DFT results

Within r2SCAN meta-GGA, Ti2Ni2InSb (space group I-42d) (remark: without LO-TO splitting) is found to have a highest zone-center phonon of 270 cm⁻¹.
Within r²SCAN+rVV10, LiUO2(AsO4)·4H2O (space group P4/n) (remark: without LO-TO splitting) is found to have a highest zone-center phonon of 3541 cm⁻¹.
sulvanite Cu3NbS4 (space group P-43m) was studied in r2SCAN meta-GGA (remark: without LO-TO splitting), where its highest zone-center phonon equals 433 cm⁻¹. When it is measured, the highest zone-centre phonon is 440 cm⁻¹ (infrared reflectivity).
SrSi7N10 (space group Pc) was studied in r2SCAN meta-GGA (remark: without LO-TO splitting), where its highest zone-center phonon equals 1189 cm⁻¹.
Sr2ZnHfS5 (space group Cmc21) was studied in r2SCAN meta-GGA (remark: without LO-TO splitting), where its highest zone-center phonon equals 358 cm⁻¹.
Within r2SCAN meta-GGA, Ag2GaAlS4 (space group I-4) (remark: without LO-TO splitting) is found to have a highest zone-center phonon of 433 cm⁻¹.
Nb2O2(Se2O5)(SeO3)2 (space group Pc) was studied in r2SCAN meta-GGA (remark: without LO-TO splitting), where its highest zone-center phonon equals 974 cm⁻¹.
Within r2SCAN meta-GGA, Na4MoO2N2 (space group P-1) (remark: without LO-TO splitting) is found to have a highest zone-center phonon of 931 cm⁻¹.
Mg6SeS5 (space group C2/m) was studied in r2SCAN meta-GGA (remark: without LO-TO splitting), where its highest zone-center phonon equals 362 cm⁻¹.
Within r²SCAN+rVV10, C12H36Cl2MoP4 (space group I-42m) (remark: without LO-TO splitting) is found to have a highest zone-center phonon of 3153 cm⁻¹.
Within r2SCAN meta-GGA, InAl2P3 (space group Cc) (remark: without LO-TO splitting) is found to have a highest zone-center phonon of 442 cm⁻¹.
Within r²SCAN+U, CrF2 (space group P21/c) (remark: without LO-TO splitting) is found to have a highest zone-center phonon of 519 cm⁻¹.
Sr2TiSnO6 (space group C2/m) was studied in r2SCAN meta-GGA (remark: without LO-TO splitting), where its highest zone-center phonon equals 804 cm⁻¹.
Within r²SCAN+U, TiVO3 (space group R-3) (remark: without LO-TO splitting) is found to have a highest zone-center phonon of 634 cm⁻¹.
Within r²SCAN+rVV10, BaSeF (space group C2/m) (remark: without LO-TO splitting) is found to have a highest zone-center phonon of 288 cm⁻¹.
Within r²SCAN+rVV10, PdH6C4O4 (space group P21/m) (remark: has imaginary modes; without LO-TO splitting) is found to have a highest zone-center phonon of 3181 cm⁻¹.
ZnMoN2 (space group P63/mmc) was studied in r2SCAN meta-GGA (remark: without LO-TO splitting), where its highest zone-center phonon equals 739 cm⁻¹.
Cs3SiF7 (space group P4/mbm) was studied in r2SCAN meta-GGA (remark: without LO-TO splitting), where its highest zone-center phonon equals 746 cm⁻¹.
Within r2SCAN meta-GGA, LiB6C (space group Amm2) (remark: without LO-TO splitting) is found to have a highest zone-center phonon of 1501 cm⁻¹.
As2SO6 (space group P21212) was studied in r²SCAN+rVV10 (remark: without LO-TO splitting), where its highest zone-center phonon equals 1297 cm⁻¹.
Rb2AgNbS4 (space group Fddd) was studied in r²SCAN+rVV10 (remark: without LO-TO splitting), where its highest zone-center phonon equals 443 cm⁻¹.
Within r2SCAN meta-GGA, delta′-Ti2N (remark: without LO-TO splitting) is found to have a highest zone-center phonon of 632 cm⁻¹.
Cs3(HSeO4)(SeO4) (space group P21/m) was studied in r2SCAN meta-GGA (remark: without LO-TO splitting), where its highest zone-center phonon equals 2416 cm⁻¹.
CdZnSi2P4 (space group I-4) was studied in r2SCAN meta-GGA (remark: without LO-TO splitting), where its highest zone-center phonon equals 487 cm⁻¹.